Calculated properties

Compound  Symmetry  Case  Functional  Remark  Result  measured
MgCdZn2Se4  Cm  -  LDA  doubtful: it includes the strain energy of another functional's geometry  formation energy from the elements -0.7 eV/atom  -
YZnAsO(11-20) surface  R-3m  5.9 Å thick film  SOGGA  -  calculated bandgap energy 1.1 eV  bulk YZnAsO (P4/nmm): band gap = 1.9 eV (optical)
Zr4As3  I-43d  neutral Zr interstitial, 28-atom cell, Zr-rich  r2SCAN  -  E_f 4.9 eV  -
ZnCd2In3P3Se3  Cm  -  WC  -  hole effective mass (harmonic mean over directions) 0.140 m0; mixing enthalpy with respect to R3m CdInPSe and R3m ZnInPSe -1.545 meV/atom  -
HfZrSe3Te  C2/m  two-dimensional crystal, 3 ML  HISS  -  calculated lowest direct bandgap 0.763 eV  -
AuO  I41/a  (110) surface, 4.8 Å film  WC  doubtful: it includes the strain energy of another functional's geometry  surface formation energy 1.0 J/m2  -
Fe2PdAl2B2  Cmmm  neutral Fe antisite on the Al site (Fe_Al), 35-atom supercell, referenced to the pure elements  MACE-MPA-0 (machine-learned potential)  -  E_f 0.8 eV  -
RbLaSiC4N8  I-4  -  PBE0  -  calculated largest Eg near the Fermi energy 6.375 eV; calculated HOMO-LUMO energy gap ΔEHL 6.375 eV  -
Pt2Si3  P63/mmc  Cd-on-Pt substitution (Cd_Pt), 1 of 12 replaced  r2SCAN  -  a-axis length 3.944 Å; lattice constant c 12.08 Å; average distance from the impurity site to the 8 nearest atoms 2.711 Å; atomic volume change ΔΩ/Ω0 2.330 %  -
Li4RuH6  R-3c  neutral Li vacancy (V_Li) (6-fold site), cell size N_atoms = 44  r2SCAN  doubtful  largest host-atom relaxation distance 0.167 Å  -
Sn2Ge3Te5  Cm  -  PBEsol  -  calculated bandgap energy 0.3 eV  -
CCOC(100) surface  I4/mmm  7.6 Å thick film  r2SCAN  -  workfunction 5.1 eV  -